Calculated properties

HSE06 predicts that Ag-site Na (Na_Ag) in chalcopyrite AgGaTe2 (site fraction 1/8) has a calculated widest gap in the density of states around EF of 1.287 eV and a calculated E_gap (HOMO-LUMO) of 1.287 eV. Measurements on undoped AgGaTe2 (I-42d) find a band gap of 1.32 eV.
HSE06 predicts that Au2Rh2Ge2Se5S3 in Cm has a density of 7.272 g/cm3, a nearest-neighbor distance averaged over all atoms of 2.410 Å, a unit cell dimension a of 12.62 Å, a length of lattice vector b of 7.371 Å, a c-axis length of 7.428 Å and a β angle of the conventional unit cell of 125.2 deg.
r2SCAN predicts that a nanosheet of ordered PtSe1.5Te0.5 in P21/m (2-layer stack) has a workfunction of 4.95 eV.
r2SCAN gives scheelite-type SrMoO4 a calculated widest gap in the density of states around EF of 4.126 eV and a calculated E_gap (HOMO-LUMO) of 4.126 eV.
r2SCAN predicts that LaIrAl2 in Cmcm has a calculated E_gap of 0.00 eV.
PBEsol predicts that As-site Sn (Sn_As) (next to 1 Cs, 3 K and 7 Rb) in ordered Cs0.5Rb1.5KAs in P3m1 (site fraction 1/8) has an average DOS within approximately ±0.4 eV of the Fermi level of 0.630 states/eV per atom.
vdW-DF2 gives Sn substituting for Sb in Nb3Sb2Te5 in I-43m (1 in 8) a calculated widest gap in the density of states around EF of 0.632 eV and a calculated E_gap (HOMO-LUMO) of 0.000 eV.
PBEsol predicts that a thin (10-10)-oriented layer of Ti6NiAs2 (thickness ≈ 12 Å, indices referred to the ordered cell) has a workfunction of 3.85 eV.
r2SCAN gives neutral Ge on the Rh site (Ge_Rh) (12-fold site) in SrRh6Ge3Si in P-6m2 (33-atom supercell) a mean outward NN displacement Δr around the defect of 0.025 Å and a displacement d_max of the most displaced host atom of 0.158 Å.
LDA predicts that C-site Ge (Ge_C) in Mn3SnC in Pm-3m (site fraction 1/8) (remark: doubtful) has a net μ_spin per cell of 66.67 μ_B.
r²SCAN+SOC gives ScZr7(010) surface in Immm (slab thickness = 9.8 Å) (remark: doubtful: it includes the strain energy of another functional's geometry) a surface energy per unit area of 1.88 J m-2.
PBEsol gives Y3Ir2AgIn3(10-10) surface in P-62m (slab thickness = 13.1 Å) a surface energy per unit area of 1.42 J m-2.
PBEsol gives the neutral O vacancy (V_O) (site 1 of 2) in YGe2TaO8 in I-4m2 (36-atom cell, μi = μi(pure element)) an E_form of 3.56 eV.
PBEsol gives Ti5VGa6 in Immm a bulk modulus B0 of 134 GPa.
PBEsol predicts that the neutral Cl vacancy (V_Cl) in RbLi2InCl6 in R-3 (30-atom cell, μi = μi(pure element)) has an E_form of 2.99 eV.
r2SCAN predicts that Pt-site Sc (Sc_Pt) (site 1 of 2) in D024 TiPt3 (site fraction 1/24) has an average DOS within approximately ±0.4 eV of the Fermi level of 0.541 states/eV per atom.